First-principles data

At the HSE06 level, GeHfO4 in No. 38 shows a calculated E_gap of 6.11 eV. In the lab, AgInTe2 (I-42d) shows a smallest direct gap of 1.12 eV (300 K, absorption). At the mTASK level, chalcopyrite AgInTe2 shows a calculated direct gap Eg,dir of 1.010 eV. According to optPBE-vdW, a free-standing 2D crystal of SnMoS4 (+3.2% equibiaxial in-plane strain) has a calculated E_gap of 0.31 eV. At the PBEsol level, RbAuS2 in No. 63 shows a calculated direct gap Eg,dir of 1.324 eV. At the r2SCAN level, InSc7N8 in R-3m shows a density ρ of 4.836 g/cm^3, a mean NN distance of 2.259 Å, a length of lattice vector a of 3.208 Å, a c lattice constant of 62.59 Å and a mean In-site bond distance (CN = 6) of 2.308 Å. Experimentally, NpIr2 (Fd-3m) has a volume of 17.46 Å³/atom (diffraction). According to PET-OMat-S (machine-learned potential), NpIr2 in No. 227 has an average volume per atom of 17.9 A^3/atom. According to MS1, Zr5Al2Si3 in No. 166 has a calculated E_gap of 0.00 eV. At the rigid-ion Morse (force field) level, CoZrO3 in No. 148 shows a bulk modulus B of 143 GPa. At the rev-vdW-DF2 level, GeF4 in No. 217 shows a Voigt-Reuss-Hill Poisson ratio ν_VRH of 0.323. According to LDA, Cs5AuO2Te in No. 123 has an electron band mass of 0.53 m_e. According to HSE06, Au2ZnIn3 in No. 224 has a formation enthalpy of -0.23 eV per atom. At the r²SCAN-L level, Pd5Pt in No. 189 shows a density of states N(E) averaged over approximately EF ± 0.2 eV of 2.315 states/eV per atom.